DFT results

When V2TaSn (Cmcm, No. 63) ((001) in-plane biaxial strain of -1.5%) is calculated with PET-OMat-S (machine-learned potential), the V/N is 16.2 Å³/atom.
We ran GGA-PBEsol on double perovskite Ba2LuNbO6 and found that its V/N is 14.5 Å³/atom.
We ran r²SCAN+D4 on La3Ag (P4/mmm, No. 123) and found that its V/N is 31.4 Å³/atom.
When ordered Ti0.25Zr0.75S0.25Se1.75 (P3m1, No. 156) is calculated with HSE06+D3(BJ), the V/N is 22.7 Å³/atom.
We ran LAK on CdCN2 (I-4m2, No. 119) and found that its V/N is 17.2 Å³/atom. When CdCN2 (R-3m) is measured, the volume is 13.10 Å³/atom (diffraction).
When HfCo3Zn2 (P4/mmm, No. 123) is calculated with GGA-PBEsol, the V/N is 12.5 Å³/atom.
When RuNi2Cu (P-6m2, No. 187) ((11-20) in-plane biaxial strain of +0.5%) is calculated with HSE03, the V/N is 11.8 Å³/atom.
We ran GGA-PBEsol on Cs2Na3LiF6 (C2, No. 5) and found that its V/N is 16.3 Å³/atom.